{"compound": "Li3InP2", "space_group": "P42/nmc", "method": "HSE", "computed bandgap [eV]": 1.8, "expt.": "Li3InP2 (I41/acd): band gap 1.99 eV (powder, UV-Vis reflectance)"}
{"compound": "Li3 Ni4 Sb7 Sc4 Zn3", "space_group": "Imm2, orthorhombic", "method": "HSE", "computed bandgap [eV]": 0.2}
{"compound": "O24 Sn3 Sr5 Ti8", "space_group": "Pmm2, orthorhombic", "method": "HSE", "computed bandgap [eV]": 2.5}
{"compound": "C7 Nb3 Ta10 Ti1", "space_group": "P3, trigonal", "method": "r²SCAN", "computed bandgap [eV]": 0.0}
{"compound": "Ta7 W1", "space_group": "Pm-3, cubic", "method": "revTPSS", "computed bandgap [eV]": 0.0}
{"compound": "delafossite AgAlO2", "space_group": "R-3m, rhombohedral", "method": "r²SCAN", "computed bandgap [eV]": 1.9, "expt.": "optical gap 3.6 eV (powder, diffuse reflectance)"}
{"compound": "In2 N2 Sr1", "space_group": "R-3m, rhombohedral", "method": "r²SCAN", "computed bandgap [eV]": 0.6}
{"compound": "NbSiO4", "space_group": "I41/amd", "method": "HSE", "computed bandgap [eV]": 2.3}